| Crystal | Symmetry | Case | lab value | Method | Remark | Result |
|---|---|---|---|---|---|---|
| KInBiH | P3m1 | - | - | PBEsol | - | G_VRH 12.62 GPa; Hill Young's modulus EH 31.32 GPa; stiffness matrix element C11 56.52 GPa; stiffness matrix element C12 19.42 GPa; stiffness matrix element C13 10.55 GPa |
| KClF6 | R-3m, #166 | (11-20) biaxial strain, ε∥ = +1.6%, ε⊥ = 0 | - | PBEsol | doubtful | mh* (harmonic average over directions) 4.647 mₑ |
| lithium permanganate | Cmcm, #63 | - | - | HSE06 | - | calculated bandgap 2.76 eV |
| AuSbTe | C2/m, #12 | - | - | r2SCAN | - | cell parameter a 12.21 Å; b-axis lattice constant 4.195 Å; lattice constant c 7.009 Å; mass per unit volume 8.552 g/cc; average distance from each atom to its closest neighbor 2.687 Å; conventional unit-cell parameter β 105.0 degrees |
| Ni3PtNb2 | Pmm2, #25 | - | - | HSE06 | - | near-Fermi-level density of states (DOS, window half-width ≈ 0.2 eV) 0.455 states/eV per atom |
| copper(I) aluminate | R3m, #160 | - | CuAlO2 (R-3m): volume 10.04 Å³/atom (diffraction) | PBEsol | - | average volume per atom 11.0 Å³ per atom |
| B19 RhMo | Pmma, #51 | (100) biaxial strain, ε∥ = +2%, ε⊥ = 0 | - | r2SCAN | - | near-Fermi-level density of states (DOS, window half-width ≈ 0.2 eV) 0.839 states/eV per atom; mean Fermi speed 4.807 10⁵ m/s; ΔE vs. the undeformed cell 21.95 meV per atom; mean in-plane stress (negative in compression) 11.78 GPa |
| Sc4Po3Te | Pm-3m | - | - | r2SCAN | - | polycrystalline Poisson's ratio ν (Hill average) 0.320; polycrystalline longitudinal elastic wave velocity vl 3.616 km s⁻¹; speed of sound (shear waves, polycrystal) 1.862 km s⁻¹; elastic Debye temperature θD 206.0 K |
| FeOCl | - | sheet | - | PBEsol | not the ground state | near-Fermi-level density of states (DOS, window half-width ≈ 0.2 eV) 1.010 states/eV per atom; spin polarization ratio near the Fermi energy -46.33 %; maximum local spin moment 3.310 μ_B |
| MoP | P-6m2 | -1% biaxial strain in the (11-20) plane | unstrained MoP (P-6m2): volume 14.35 Å³/atom (diffraction) | PBEsol | - | average volume per atom 14.0 Å³ per atom |
| antimony tritelluride | Fmm2, #42 | - | Sb2Te3 (tetradymite, R-3m): band gap 0.3 eV (298 K) | HSE06+D3(BJ) | - | calculated bandgap 0.35 eV |
| Al2Mg3S6 | R3, #146 | - | - | rSCAN | - | calculated bandgap 3.61 eV |
| carbon dioxide | P4_2/mnm, #136 | 6 GPa | - | MVS | - | conduction-band effective mass 0.79 mₑ |
| MnC2N2S2 | C2/m, #12 | ↑↑ spin arrangement | - | r2SCAN+D3(BJ) | - | magnetic moment 0.71 μ_B/atom |
| CuMoFe2Pt4 | P4/mmm | +1.5% biaxial strain in the (001) plane, other dimensions held | - | vdW-DF-cx | - | calculated bandgap 0.00 eV |
| C30H32N2O2 | P-1 | - | - | HSE06+D3(BJ) | doubtful: the cell isn't fully relaxed | calculated bandgap 1.42 eV |